Calculated properties

Formula & Symmetry & Functional & Mean atomic volume [A^3/atom] & measured \\
\hline
orthorhombic titanium monotelluride & Pnma & r2SCAN+rVV10 & 21.9 & TiTe (P63/mmc): volume = 20.34 Å³/atom (diffraction) \\
tetragonal Sr4Mn2NCl9 & I-42m & r2SCAN+U+rVV10 & 25.5 & - \\
orthorhombic CuMgAuO2 & Amm2 & DFT (r2SCAN) & 11.7 & - \\
Na3AgPd2Te4 & Pmn21 & r2SCAN+rVV10 & 25.8 & - \\